compound	space group	case	functional	result	expt.
tetragonal Tl$_9$HoTe$_6$	I4/m	-	r2SCAN+rVV10	density 8.86 g/cm³; energy above competing phases -5 meV/atom	-
tetragonal PbMgCdO$_4$	P4$_1$22	-	r2SCAN+rVV10, averaged at 300 K	mean hole mass 1.96 mₑ	-
half-Heusler ScNiSb	F-43m	carriers: electrons	HSE06 with spin-orbit coupling where it matters, over all directions	mean electron mass 0.60 electron masses	-
ilmenite CdSnO$_3$	R-3	-	r2SCAN	density 7.12 g/cm³; energy above competing phases 0 meV/atom; cohesive energy 4.18 eV/atom	CdSnO3 (perovskite type, Pnma): density 7.615 g/cm³ (X-ray cell volume)
zinc-blende GaAs	F-43m	start: r²SCAN	GW (G0W0 from r2SCAN)	calculated band gap 1.47 eV	band gap 1.42 eV (zincblende, 300 K, spectroscopic ellipsometry)
orthorhombic ZnTa$_2$O$_6$	-	-	r2SCAN	volume 11.4 Å³ per atom	volume 11.32 Å³/atom (diffraction)
tetragonal ZnAl$_2$Te$_4$	I-4	-	derived from HSE06, and from the study of doping limits (r2SCAN, against HSE06's band edges)	span between the two doping limits 1.35 eV	-
tetragonal AgZn$_2$AlSe$_4$	I-42m	-	G0W0 from r2SCAN (with r2SCAN's spin-orbit coupling added)	calculated least direct gap by G0W0 with spin-orbit coupling 2.49 eV; calculated excess of the least direct gap over the band gap by G0W0 with spin-orbit coupling 0.00 eV	-
(301) orthorhombic MgNi$_2$P surface	Pnma	NM calculation	r2SCAN	work function 4.39 eV	-
perovskite DyGaO$_3$	-	-	the study of doping limits (r2SCAN, against HSE06's band edges)	n-type doping limit below the conduction-band bottom 1.20 eV; p-type doping limit above the valence-band top 1.09 eV	-
orthorhombic Sr$_2$NiSi	Cmcm	-	r2SCAN	energy of formation -0.26 eV per atom	-
rock-salt MgS	Fm-3m	(100) surface	band alignment in G0W0 (on r2SCAN's bands)	ionisation energy by G0W0 6.80 eV; electron affinity by G0W0 at the most stable face 1.94 eV	-
GaAsO4	C2221	-	HSE06	net moment 0.00 μB per atom	-
monoclinic Cu$_2$Al$_2$Se$_3$S	C2	-	r2SCAN+rVV10	volume 20.5 Å³ per atom	-
Ba2InAlO5	P63/mmc	-	r2SCAN	net moment 0.00 μB per atom	-
monoclinic TbNbO$_4$	C2/c	-	r2SCAN+rVV10	volume 12.3 Å³ per atom	volume 12.99 Å³/atom (296 K, diffraction)